Calculated properties

According to PBE+U, HoB2 (P6/mmm) has a volume of 11.9 Å³ per atom. Experiment gives it a volume of 11.85 Å³/atom (diffraction).
According to PET-OMAD-S (machine-learned potential), rhombohedral potassium niobate (R3m, No. 160) has a volume of 12.9 Å³ per atom. Measurements on KNbO3 (P4mm) find a volume of 12.98 Å³/atom (diffraction).
At the RPBE level, V3Fe3Ga2C2 (P-4m2, No. 115) shows a magnetization M of 0.48 μB per atom.
According to WC, CaMnFeP2 (I-4m2, No. 119) (+2% biaxial (001) strain at constant perpendicular cell length) has a DOS near E_F (about ±0.2 eV) of 0.829 states/eV per atom, an E_strained − E_unstrained of 11.95 meV/atom and a mean in-plane stress (negative in compression) of 6.494 GPa.